Computed values

ordered Cd<sub>0.4</sub>Hg<sub>0.6</sub>S<sub>0.2</sub>Te<sub>0.8</sub> in No. 8 by WC => calculated gap between filled and empty levels 0.000 eV
TiTa2VC3 in R3m, neutral Ta interstitial, 28-atom cell by r2SCAN => density of states within about 0.4 eV of the Fermi level 0.437 states/eV per atom
NaGaTe2 in I-42d by HSE06 => energy of formation -0.71 eV/atom
Ti<sub>2</sub>W<sub>2</sub>CN(100) surface in No. 119, 6.3 Å film by PBEsol+DMFT => largest lasting moment of a d shell in the paramagnet 0.177 μB, largest instantaneous moment of a d shell 1.561 μB, mass enhancement of the quasiparticles 1.110
YScN<sub>2</sub>(10-10) surface in No. 166, 3.8 Å film by HSE06 (remark: doubtful: it includes the strain energy of another functional's geometry) => surface energy 1.96 J/m2
ilmenite-type ZnSnO3 in R-3, (10-11) surface, 17.5 Å film by HLE16 => calculated band gap 2.20 eV; vs measured: bulk ZnSnO3 (R-3): band gap 3.7 eV (powder, optical absorption)
ordered MoSSe<sub>0.5</sub>Te<sub>0.5</sub>, freestanding sheet by r²SCAN+SOC (remark: doubtful) => electron affinity 3.86 eV
NbRhAu(110) surface in No. 107, 9.5 Å film by LDA (remark: doubtful: it includes the strain energy of another functional's geometry) => surface energy 1.88 J/m2
WMo2CrN4 in P-6m2, C substituting for N (next to 3 Mo and 3 W), 1 in 16 by N12 => substitution energy 0.09 eV
Sr<sub>2</sub>Zr<sub>2</sub>Sb<sub>2</sub>OF<sub>2</sub> in No. 139, F<sub>i</sub><sup>0</sup>, 36-atom cell, from the pure elements by optB88-vdW (remark: doubtful: it includes the strain energy of another functional's geometry) => defect formation energy -3.74 eV
Au<sub>13</sub>In<sub>3</sub> in No. 187, Cd<sub>In</sub> (site 1 of 2), 1 in 6 by PBEsol (remark: doubtful) => substitution energy -0.01 eV
Sn3Ge4 in P-1, neutral Sn vacancy (site 3 of 3), 28-atom cell, Ge-rich by r2SCAN => defect formation energy 2.37 eV
Zr8N3O2 in C2/m, (110) surface, 11.0 Å film by WC => density of states within about 0.2 eV of the Fermi level 0.658 states/eV per atom
ordered SnGeSe<sub>0.5</sub>S<sub>2.5</sub> in No. 4 by rev-vdW-DF2 => energy of formation -0.47 eV/atom
Au4In3Sb3 in P3m1, (11-20) surface, 9.1 Å film by PBEsol => surface energy 0.62 J/m2
CrGaF<sub>4</sub> in No. 15 by PBE0-1/3 => calculated widest gap near the Fermi level 3.746 eV, calculated gap between filled and empty levels 3.746 eV, largest spin moment on one atom 2.596 μB